Calculations on tellurium on the sulfur site (Te_S) (4-fold site) in MgS2O7 (P-1) (substitution level 1/8) with r²SCAN yield a theoretical largest gap near E_F of 3.765 eV and a theoretical HOMO-LUMO energy gap ΔE_HL of 3.765 eV.
With SOGGA11, we obtain for zinc on the platinum site (Zn_Pt) (7-fold site) in Nb4Pt5Sn5 (P1) (substitution level 1/10) (remark: doubtful: the moment doesn't fit the electron count, so bands are partly filled on this k-mesh) a theoretical largest gap near E_F of 0.671 eV and a theoretical HOMO-LUMO energy gap ΔE_HL of 0.000 eV.
Calculations on stannite Cu2CdSnSe4 (I-42m) with HSE06 (remark: doubtful) yield a theoretical largest gap near E_F of 0.622 eV. In the lab, Cu2CdSnSe4 (I-42m) shows a band gap of 0.94 eV (stannite, 300 K, direct, average or recommended value).
With HISS, we obtain for BaScCuTe3 (P21/m) a theoretical largest gap near E_F of 1.090 eV and a theoretical HOMO-LUMO energy gap ΔE_HL of 1.090 eV.
Calculations on Te substituting for I in RbAgI2 (I-4m2) (1 in 18) with DD-RSH-CAM (remark: doubtful) yield a theoretical largest gap near E_F of 2.377 eV.
Calculations on a neutral P vacancy (site 4 of 4) in In7GaP8 (Fmm2) (32-atom cell) with r²SCAN yield a theoretical largest gap near E_F of 0.442 eV and a theoretical HOMO-LUMO energy gap ΔE_HL of 0.000 eV.
With DD-r2SCANH, we obtain for C substituting for N (site 6 of 8) in Sc4GaAl3N8 (Cm) (1 in 24) a theoretical largest gap near E_F of 2.574 eV, a theoretical HOMO-LUMO energy gap ΔE_HL of 2.574 eV, a total spin magnetic moment of the cell of 1 μB and a largest local magnetic moment (spin contribution) of 0.370 μB.
Calculations on neutral antisite platinum on the hafnium sublattice (Pt_Hf) in HfZrPtSe6 (P3m1) (36-atom host supercell) with HSE06 yield a theoretical largest gap near E_F of 0.507 eV and a theoretical HOMO-LUMO energy gap ΔE_HL of 0.507 eV.
With HSE06, we obtain for zinc on the copper site (Zn_Cu) in CuInSSe (I212121) (substitution level 1/8) a theoretical largest gap near E_F of 0.864 eV and a theoretical HOMO-LUMO energy gap ΔE_HL of 0.000 eV. As measured, undoped CuInSSe (alloy, I-42d) has a band gap of 1.2 eV.
Calculations on the neutral oxygen vacancy (V_O) (site 5 of 8) in Cd3Ga2GeO8 (Cm) (28-atom host supercell) with PBEsol yield a theoretical largest gap near E_F of 0.904 eV and a theoretical HOMO-LUMO energy gap ΔE_HL of 0.904 eV.
With PBEsol, we obtain for iridium on the silicon site (Ir_Si) in reidite (ZrSiO4) (I41/a) (doped with 25% iridium) a theoretical largest gap near E_F of 1.635 eV and a theoretical HOMO-LUMO energy gap ΔE_HL of 0.000 eV. In the lab, undoped ZrSiO4 (amorphous) shows a band gap of 6.0 eV.
With PBEsol+D3(BJ), we obtain for bromine on the sulfur site (Br_S) (site 1 of 3) in Zn8S3Se4Te (Pm) (substitution level 1/6) a theoretical largest gap near E_F of 1.036 eV and a theoretical HOMO-LUMO energy gap ΔE_HL of 0.000 eV.
Calculations on V2O5 (Cc) with DD-RSH-CAM yield a theoretical largest gap near E_F of 4.562 eV and a theoretical HOMO-LUMO energy gap ΔE_HL of 4.562 eV. Measurements on V2O5 (Pmmn) find a band gap of 2.2 eV.
Calculations on phosphorus on the gallium site (P_Ga) in 3R-CuGaO2 (doped with 25% phosphorus) with HSE06 yield a theoretical largest gap near E_F of 2.405 eV and a theoretical HOMO-LUMO energy gap ΔE_HL of 2.405 eV. Experiment gives undoped CuGaO2 (R-3m) a band gap of 2.55 eV (powder, optical absorption).
Calculations on neutral antisite tellurium on the astatine sublattice (Te_At) (5-fold site) in Rb2TeAt6 (I4/m) (36-atom host supercell) with M08-HX (remark: doubtful) yield a theoretical largest gap near E_F of 3.092 eV.
Calculations on CaTiO3 (Imma) with HSE06 yield a theoretical largest gap near E_F of 3.752 eV and a theoretical HOMO-LUMO energy gap ΔE_HL of 3.752 eV. In experiments on CaTiO3 (Pnma), the band gap is 3.4 eV (n-type).
Calculations on Br substituting for O (3-fold site) in HfNb3O6 (R-3) (1 in 24) with DD-r2SCANH yield a theoretical largest gap near E_F of 1.361 eV, a theoretical HOMO-LUMO energy gap ΔE_HL of 1.361 eV, a total spin magnetic moment of the cell of 1 μB and a largest local magnetic moment (spin contribution) of 0.388 μB.
Calculations on oxygen on the fluorine site (O_F) in NaSrGaF6 (P312) (doped with 16.7% oxygen) with DD-RSH-CAM yield a theoretical largest gap near E_F of 9.649 eV, a theoretical HOMO-LUMO energy gap ΔE_HL of 9.649 eV, a total spin magnetic moment of the cell of 1 μB and a largest local magnetic moment (spin contribution) of 0.788 μB.
With r²SCAN, we obtain for yttrium on the magnesium site (Y_Mg) (4-fold site) in Mg2SiO4 (Cmc21) (substitution level 1/12) a theoretical largest gap near E_F of 5.306 eV and a theoretical HOMO-LUMO energy gap ΔE_HL of 0.000 eV. In the lab, undoped Mg2SiO4 (forsterite, Pnma) shows a band gap of 8.7 eV (300 K, normal-incidence specular reflectance).
Calculations on Cd3HgTe4 (Pmm2) with MN12-SX yield a theoretical largest gap near E_F of 1.042 eV and a theoretical HOMO-LUMO energy gap ΔE_HL of 1.042 eV. In experiments on Cd0.75Hg0.25Te (alloy, F-43m), the optical gap is 1.15 eV (film, electrodeposited as x = 0.72, annealed at 300 C with Hg loss, optical absorption).
Calculations on phosphorus on the nitrogen site (P_N) (site 1 of 4) in InAl3N4 (P21) (substitution level 1/16) with GW (G0W0 from r2SCAN) yield a theoretical largest gap near E_F of 3.655 eV and a theoretical HOMO-LUMO energy gap ΔE_HL of 3.655 eV.
Calculations on Mg3Cd2HgTe6 (Cm) with HSE06 yield a theoretical largest gap near E_F of 1.758 eV and a theoretical HOMO-LUMO energy gap ΔE_HL of 1.758 eV.
With PBEsol, we obtain for BaZrO3 (Imma) a theoretical largest gap near E_F of 3.260 eV and a theoretical HOMO-LUMO energy gap ΔE_HL of 3.260 eV. Measurements on BaZrO3 (perovskite, Pm-3m) find a band gap of 5.0 eV (powder, optical spectroscopy).
With HSE06, we obtain for cadmium on the vanadium site (Cd_V) in alpha-Zn3V2O8 (substitution level 1/4) (remark: doubtful: the cell isn't fully relaxed) a theoretical largest gap near E_F of 1.873 eV, a theoretical HOMO-LUMO energy gap ΔE_HL of 1.873 eV, a total spin magnetic moment of the cell of 3 μB and a largest local magnetic moment (spin contribution) of 0.857 μB. Experiment gives undoped Zn3V2O8 (Cmce) a band gap of 2.96 eV (powder, UV-vis absorption edge with integrating sphere).
Calculations on copper on the silver site (Cu_Ag) in MgAg2SiSe4 (I-42m) (doped with 25% copper) with AM05 yield a theoretical largest gap near E_F of 0.706 eV and a theoretical HOMO-LUMO energy gap ΔE_HL of 0.706 eV.
Calculations on arsenic on the selenium site (As_Se) (next to 4 Zn) in Cd2Zn2SSe3 (P3m1) (substitution level 1/12) with DD-r2SCANH (remark: doubtful: the k-mesh, or the interpolation on it, may be too coarse) yield a theoretical largest gap near E_F of 1.755 eV.
Calculations on lead on the antimony site (Pb_Sb) (next to 6 Se) in Sb2Se2Te (R3m) (substitution level 1/14) with r2SCAN+rVV10 yield a theoretical largest gap near E_F of 0.557 eV and a theoretical HOMO-LUMO energy gap ΔE_HL of 0.000 eV.
With DD-r2SCANH, we obtain for the neutral cadmium vacancy (V_Cd) (site 1 of 4) in Cd2ZnSSe2 (Pm) (48-atom host supercell) (remark: doubtful: a hybrid seldom loses a moment, so this one has probably kept a false state from its start) a theoretical largest gap near E_F of 1.473 eV, a total spin magnetic moment of the cell of 0.000 μB and a largest local magnetic moment (spin contribution) of 0.216 μB.
Calculations on a neutral Br vacancy (2-fold site) in RbTaSBr4 (C2) (28-atom cell) with HSE06+D3(BJ) yield a theoretical largest gap near E_F of 1.975 eV, a theoretical HOMO-LUMO energy gap ΔE_HL of 0.734 eV, a total spin magnetic moment of the cell of 1 μB and a largest local magnetic moment (spin contribution) of 0.436 μB.
With r²SCAN, we obtain for Tl2Po (P3) a theoretical largest gap near E_F of 0.213 eV and a theoretical HOMO-LUMO energy gap ΔE_HL of 0.213 eV.
Calculations on 2H-YCuO2 (P63/mmc) with DD-RSH-CAM yield a theoretical largest gap near E_F of 4.985 eV and a theoretical HOMO-LUMO energy gap ΔE_HL of 4.985 eV. In the lab, YCuO2 (phase not stated) shows an optical gap of 3.5 eV.
With r2SCAN+D3(BJ)+SOC, we obtain for neutral interstitial sodium (Na_i) in KNa2Ag3P2 (R-3m) (32-atom host supercell) a theoretical largest gap near E_F of 0.770 eV and a theoretical HOMO-LUMO energy gap ΔE_HL of 0.000 eV.